Simulation summary

Formula & Symmetry & System & Method & Remark & Result & expt. \\
\hline
Ti$_2$IrSi$_2$ (titanium iridium silicide) & P4/mbm & - & PBEsol & - & DOS near E$_F$ (about ±0.2 eV) 0.519 states/eV per atom; arithmetic mean of the Voigt and Reuss shear moduli 125.0 GPa; VRH-averaged elastic modulus E 308.9 GPa; elastic stiffness constant C$_{11}$ 393.1 GPa; elastic stiffness constant C$_{12}$ 152.5 GPa; elastic stiffness constant C$_{13}$ 108.9 GPa & - \\
Ra$_3$CaO$_4$ (radium calcium oxide) & Cmmm & - & r2SCAN+D4 & doubtful & orientationally averaged effective hole mass (harmonic average) 0.970 m0 & - \\
barium disilicide & P6/mmm & - & HSE06 & without LO-TO splitting & highest-frequency Γ mode without LO–TO splitting 448 cm-1 & BaSi2 (orthorhombic, Pnma): highest zone-centre phonon = 486 cm⁻¹ (film, Raman microscopy) \\
MnFeSe$_2$ (manganese iron selenide) & P$\bar{4}$m2 & - & HSE06 & - & DOS near E$_F$ (about ±0.2 eV) 0.205 states/eV per atom; degree of spin polarisation around E$_F$ 96.88 %; maximum atom-resolved spin moment 4.002 Bohr magnetons & - \\
Cs$_2$BiOF$_5$ & I4mm & - & HSEsol & - & calculated minimum direct band gap 3.598 eV & - \\
Mg-Ni-Rh compound Mg$_4$NiRh & Cmmm & -3% biaxial strain in the (010) plane & PBEsol & - & DOS near E$_F$ (about ±0.2 eV) 0.391 states/eV per atom & - \\
Hf4AuZnN2 & P-6m2 & - & PBEsol+SOC & - & DOS near E$_F$ (about ±0.2 eV) 0.446 states/eV per atom & - \\
Y$_4$Cu$_4$O$_4$SSe$_3$ & P4mm & - & PET-OMAD-S (machine-learned potential) & - & bulk modulus 88 GPa & - \\
Rh3AuZn2 & P4/mmm & - & r2SCAN & - & cell length a 2.971 Å; lattice constant c 9.608 Å; D$_{calc}$ 12.46 g/cm3; average nearest-neighbor distance 2.603 Å; average bond length from Rh to its 12 closest atoms 2.753 Å & - \\
Nb-Ru compound Nb$_2$Ru & I4/mmm & - & r2SCAN & - & D$_{calc}$ 9.601 g/cm3; average nearest-neighbor distance 2.762 Å; cell length a 3.201 Å; lattice constant c 9.686 Å; avg. NN distance at the Nb site (14 neighbors) 2.967 Å & - \\
Mn-In-Sn compound Mn$_2$InSn & P4/mmm & - & HSE06 & not the ground state & calculated energy band gap 0.00 eV & - \\
AuIn$_5$S$_4$Se$_4$ & P$\bar{4}$2m & - & PBEsol & - & lowest zone-centre optic mode frequency (negative when imaginary) 19.73 cm-1 & - \\
Mg4Hg2Se2TeS3 & C2 & - & r2SCAN & - & bulk modulus 51 GPa & - \\
Na$_2$CrOCl$_5$ & Cm & - & HSE06 & - & volume per atom 26.3 Å^3/atom & - \\
Ag$_2$PbSnS$_2$Se$_2$ & C2 & - & DD-r2SCANH+SOC & - & calculated energy band gap 1.15 eV & - \\
Ge5Si3 & P-43m & - & HSE06 & doubtful: it includes the strain energy of another functional's geometry & formation energy from the elements 0.02 eV per atom & - \\